NaPt₃Al in P6/mmm (uniaxially strained by +2% along [0001]) was studied in PET-OMAD-S (machine-learned potential), where its volume equals 17.0 Å³ per atom.

KCuPbN₂ in P4̄m2 was studied in PET-MAD-S 1.6 (machine-learned potential), where its volume equals 19.3 Å³ per atom.

Sr₂RuNbO₆ in P4/mmm was studied in DFT (PBE), where its volume equals 13.0 Å³ per atom.

Within DFT (PBEsol), HfTiO₄ (hafnium titanate) in P4/mmm is found to have a volume of 9.9 Å³ per atom.

YPdCd in F4̄3m was studied in DFT (PBE), where its volume equals 24.8 Å³ per atom.

CoNiSi₄ in R3̄m ((101̄0) in-plane biaxial strain of +0.5%) was studied in DFT (PBEsol), where its volume equals 12.7 Å³ per atom.

Within EAM (force field), Fe₁₃Co₃ in P4/mmm is found to have a volume of 11.6 Å³ per atom.

Sc2CaS4 in Fd-3m was studied in DFT (PBE), where its volume equals 24.1 Å³ per atom. Measurements on Sc2CaS4 (Pnma) find a volume of 20.63 Å³/atom (diffraction).

BaFeCoAs₂ in I4̄m2 ((001) in-plane biaxial strain of +2%) was studied in PET-OMat-S (machine-learned potential), where its volume equals 20.4 Å³ per atom.

Within DFT-LDA, InS (indium(II) sulfide) in P6̄m2 is found to have a volume of 25.0 Å³ per atom. Experimentally, InS (Pnnm) has a volume of 23.29 Å³/atom (diffraction).

PdNi₅Al₆ in C2/m ((010) in-plane biaxial strain of -1.5%) was studied in DFT (PBEsol), where its volume equals 12.1 Å³ per atom.

VMo₄ in Fmmm (uniaxially strained by -3% along [100]) was studied in DFT (PBE), where its volume equals 15.1 Å³ per atom.